At the DFT (r2SCAN) level, Cd8Mg (#139) shows a volume of 21.5 Å³ per atom.

At the SG4 level, B2CCeIr2 (#139) shows a volume of 12.5 Å³ per atom. In experiments on it, the volume is 12.79 Å³/atom (diffraction).

At the PET-OMat-S (machine-learned potential) level, AgIn2NiPd (#156) shows a volume of 18.7 Å³ per atom.

At the LAK level, In4LaRh3 (#229) shows a volume of 21.5 Å³ per atom.

According to r2SCAN+D4, AtCaF (#129) has a volume of 25.8 Å³ per atom.

According to DFT-PBEsol, BiFO3S (#11) has a volume of 17.4 Å³ per atom.

According to DFT-PBEsol, Ba2Ag (P-3m1) has a volume of 48.7 Å³ per atom.

At the hybrid DFT (HSE06) level, Ag2CuFrS2 (#12) shows a volume of 33.0 Å³ per atom.

At the DFT (r2SCAN) level, KLaZr2O6 (I-42m) shows a volume of 13.9 Å³ per atom.

According to MACE-MPA-0 (machine-learned potential), B2Fe4Nb (#65) (remark: doubtful: it relaxed to a cell whose proportions differ from the given one's by over 8%) has a volume of 10.2 Å³ per atom.

According to DFT (r2SCAN), InLu3O6 (#148) has a volume of 13.9 Å³ per atom.

According to hybrid DFT (HSE06), FH4K5 (#71) has a volume of 21.9 Å³ per atom.

At the DFT-PBEsol level, NaSe2Sm (#166) shows a volume of 26.0 Å³ per atom.

At the DFT (r2SCAN) level, AlLa3Mg (#63) shows a volume of 30.6 Å³ per atom.

At the HSE03 level, LiY3 (P63/mmc) shows a volume of 30.7 Å³ per atom.

According to DFT (r2SCAN), Cd4Se2Te3Zn (#44) has a volume of 31.2 Å³ per atom.

According to DFT-PBEsol, Mg2InBi (Pmmn) has a volume of 24.7 Å³ per atom.

At the HSE12s level, Mo4WAl (C2/m) shows a volume of 15.3 Å³ per atom.

At the PET-OMat-S (machine-learned potential) level, CsCl-type MnNi shows a volume of 12.4 Å³ per atom. Experimentally, it has a volume of 13.23 Å³/atom (diffraction).

At the optPBE-vdW level, In3GaSb2As2 (Amm2) shows a volume of 33.6 Å³ per atom.

According to PET-OMat-S (machine-learned potential), CaGa2In2Ti2 (#44) has a volume of 20.4 Å³ per atom.

According to DFT (LDA), AlHfNZr2 (#63) has a volume of 16.5 Å³ per atom.

According to DFT (r2SCAN), AgCaPdZn (#160) has a volume of 20.7 Å³ per atom.

At the MACE-MPA-0+D3(BJ) (machine-learned potential) level, Al3As4Ca4GaO4 (#8) shows a volume of 18.3 Å³ per atom.

At the EAM (force field) level, Co2Ni2TaZr7 (#35) shows a volume of 17.6 Å³ per atom.

At the DFT (r2SCAN) level, C2Ta2Ti (#15) shows a volume of 12.7 Å³ per atom.

According to DFT-PBEsol, Cu2Ni6Pb11Sn (#6) has a volume of 21.0 Å³ per atom.

At the DFT (r2SCAN) level, Cs4RhO4 (C2/m) shows a volume of 24.6 Å³ per atom.

According to DFT-PBEsol, F8SiZn2 (#12) has a volume of 10.9 Å³ per atom.

At the DFT-PBEsol level, Ti2Co (I4/mcm) shows a volume of 14.3 Å³ per atom. Experimentally, Ti2Co (Fd-3m) has a volume of 12.70 Å³/atom (diffraction).

At the PET-OMAD-S (machine-learned potential) level, AgAuBaMg2 (#107) shows a volume of 25.0 Å³ per atom.

At the DFT (r2SCAN) level, CGaMnMo (#164) shows a volume of 12.3 Å³ per atom.